DFT results

| compound | symmetry | experimental value | theory | volume [Å³ per atom] |
|---|---|---|---|---|
| rocksalt SnTe | Fm3̄m | volume 31.55 Å³/atom (diffraction) | GGA-PBE | 33.1 |
| double perovskite CuSr₂TeO₆ | - | volume 12.49 Å³/atom (diffraction) | GGA-PBEsol | 12.5 |